First-principles data

When GeSi3 (space group P3m1) (-1.5% uniaxial strain along [0001]) is calculated with HSE06@PBE, the calculated minimum direct energy gap is 1.178 eV. When Ti3InN (space group Pm-3m) is calculated with DFT (PBEsol), the heat of formation is -1.00 eV per atom. When rock-salt SiC is calculated with DFT (PBEsol), the average DOS within approximately ±0.2 eV of the Fermi level is 0.136 states/eV per atom and the energy difference ΔE with respect to the wurtzite phase is 651.6 meV per atom. We ran PET-OMAD-S (machine-learned potential) on hexagonal InN (at 6 GPa) and found that its average volume per atom is 14.9 A^3/atom. As measured, InN (P63mc) at ambient pressure has a volume of 15.39 Å³/atom (diffraction). When CaC2-type LaC2 is calculated with DFT (r2SCAN), the average DOS within approximately ±0.2 eV of the Fermi level is 0.331 states/eV per atom, the mean magnitude of the group velocity on the Fermi surface is 7.462 10⁵ m/s, the isotropically averaged Drude plasma energy is 5.716 eV, the ħω_p,ab is 5.241 eV, the ħω_p,c is 6.565 eV and the directionally averaged resistivity–mean free path product is 12.71 10⁻¹⁶ Ω m². When zinc-blende ZnSe (space group F-43m) (-0.8% uniaxial strain along [001]) is calculated with RPBE+D3, the strain energy is 0.194 meV per atom and the applied uniaxial stress (σ > 0 for tension) is -0.322 GPa. We ran BLYP+D3(BJ) on Ba2PI (space group R-3m) and found that its calculated E_g is 1.57 eV. We ran DFT (LDA) on RhCu (space group P3m1) and found that its heat of formation is 0.07 eV per atom. We ran DFT (r2SCAN) on ZrTi3N4 (space group P4/mmm) and found that its heat of formation is -1.89 eV per atom. When scheelite SrWO4 (space group I41/a) is calculated with DFT (PBEsol), the Voigt–Reuss–Hill shear modulus is 31.87 GPa, the Hill Young's modulus E_H is 83.27 GPa, the single-crystal elastic constant C11 is 120.0 GPa, the single-crystal elastic constant C12 is 64.57 GPa, the single-crystal elastic constant C13 is 44.26 GPa and the single-crystal elastic constant C33 is 104.7 GPa. We ran r2SCAN+D3(BJ) on GaAlN2 (space group P3m1) (-2.4% biaxial strain in the (0001) plane) and found that its calculated minimum direct energy gap is 3.602 eV. We ran DFT (PBEsol) on alpha-Ti (at 4.5 GPa) and found that its ρ(300 K) is 48.2 μΩ·cm. Experimentally, Ti (P63/mmc) at ambient pressure has a resistivity of 39 μΩ cm (polycrystal, 273 K, handbook value). We ran DFT (PBEsol) on NiAs-type ScTe (space group P63/mmc) (+1.2% uniaxial strain along [0001]) and found that its mean strain normal to the load axis is -0.539 %. When LiGa (space group Fd-3m) is calculated with DFT (PBEsol), the Voigt–Reuss–Hill shear modulus is 32.09 GPa, the Hill Young's modulus E_H is 78.74 GPa, the single-crystal elastic constant C11 is 69.52 GPa, the single-crystal elastic constant C12 is 37.29 GPa, the single-crystal elastic constant C44 is 50.75 GPa and the ν_H is 0.227. We ran GW (G₀W₀@PBE) on antifluorite Na2S (space group Fm-3m) (-1% biaxial strain in the (001) plane) and found that its calculated minimum direct energy gap is 4.261 eV. We ran DFT (PBEsol) on PbF2 (space group Fm-3m) and found that its bulk modulus B_0 is 77 GPa. Experimentally, it has a bulk modulus of 60.7 GPa (β). We ran DFT (PBEsol) on Ta3TiC4 (space group Cmmm) and found that its heat of formation is -0.79 eV per atom. We ran DFT (r2SCAN) on RuCuTi2 (space group P4/mmm) (on the lattice of RuCuAl2) and found that its basal-plane ρλ is 10.05 10⁻¹⁶ Ω m² and its ρλ along the c-axis is 7.494 10⁻¹⁶ Ω m². We ran revPBE on MoSi2-type Ti2Pd and found that its average DOS within approximately ±0.2 eV of the Fermi level is 0.682 states/eV per atom and its mean magnitude of the group velocity on the Fermi surface is 3.912 10⁵ m/s. We ran GW (G₀W₀@PBE) on AlBAs2 (space group R3m) and found that its calculated E_g is 1.06 eV. We ran DFT (PBEsol) on P-Ti3AlC and found that its average DOS within approximately ±0.2 eV of the Fermi level is 0.586 states/eV per atom, its Voigt–Reuss–Hill shear modulus is 107.9 GPa, its Hill Young's modulus E_H is 265.2 GPa, its single-crystal elastic constant C11 is 346.0 GPa, its single-crystal elastic constant C12 is 71.12 GPa and its single-crystal elastic constant C44 is 91.76 GPa. Experimentally, Ti3AlC (Pm-3m) has a shear modulus of 83.4 GPa (powder) and a Young's modulus of 208.9 GPa (powder). We ran PET-MAD-S 1.6 (machine-learned potential) on GaBAs2 (space group P-4m2) (+1% biaxial strain in the (001) plane) and found that its strain energy is 2.054 meV per atom and its average in-plane stress (tensile positive) is 1.806 GPa. When rock-salt ScN (space group Fm-3m) (at 1.5 GPa) is calculated with DFT (LDA), the average DOS within approximately ±0.2 eV of the Fermi level is 0.034 states/eV per atom. When RhPtNiAl3 (space group P4mm) is calculated with DFT (r2SCAN), the bulk modulus B_0 is 197 GPa. When Y2C (space group R-3m) (+1.5% uniaxial strain along [0001]) is calculated with DFT (PBE), the average DOS within approximately ±0.2 eV of the Fermi level is 0.914 states/eV per atom, the mean magnitude of the group velocity on the Fermi surface is 2.252 10⁵ m/s, the strain energy is 1.490 meV per atom and the applied uniaxial stress (σ > 0 for tension) is 1.378 GPa. When AlB2N2P (space group I-4m2) is calculated with r2SCAN+rVV10, the electron band mass is 0.35 m0. We ran DFT (PBEsol) on cubic BAs (at 6 GPa) (remark: without LO-TO splitting) and found that its ω_max(Γ) is 721 1/cm. Experimentally, BAs (zinc blende, F-43m) at ambient pressure has a highest zone-centre phonon of 697.7 cm⁻¹ (single crystal, Raman spectroscopy). We ran PET-OMAD-S (machine-learned potential) on alpha-CuGaO2 (+2% biaxial strain in the (0001) plane, other dimensions held) and found that its strain energy is 8.283 meV per atom and its average in-plane stress (tensile positive) is 5.829 GPa. When body-centered cubic Rb is calculated with DFT (PBEsol), the average volume per atom is 86.2 A^3/atom. In the lab, Rb (Im-3m) shows a volume of 88.37 Å³/atom (77 K, diffraction). We ran DFT (LDA) on TiTaC2 (space group P4/mmm) and found that its average DOS within approximately ±0.2 eV of the Fermi level is 0.296 states/eV per atom and its mean magnitude of the group velocity on the Fermi surface is 6.937 10⁵ m/s. When c-BN is calculated with non-SCC DFTB (tight binding), the electron band mass is 0.53 m0. We ran DFT (PBEsol) on AlB2-type HfB2 and found that its average volume per atom is 9.7 A^3/atom. As measured, it has a volume of 9.90 Å³/atom (diffraction).